How well do first-principles methods describe Fe2CuGe2 (Pmma)?

Band gap
- expt.: 0 eV (a metal, no gap)
- calculated, r²SCAN: 0.00 eV
- calculated, GGA-PBE: 0.00 eV

Debye temperature
- expt.: 385 K (orthorhombic Pmma, ceramic, calorimetric, low-temperature specific heat)
- calculated, r²SCAN: 419 K

Volume
- expt.: 13.39 Å³/atom (diffraction)
- calculated, r²SCAN: 13.51 Å³/atom
- calculated, GGA-PBE: 13.38 Å³/atom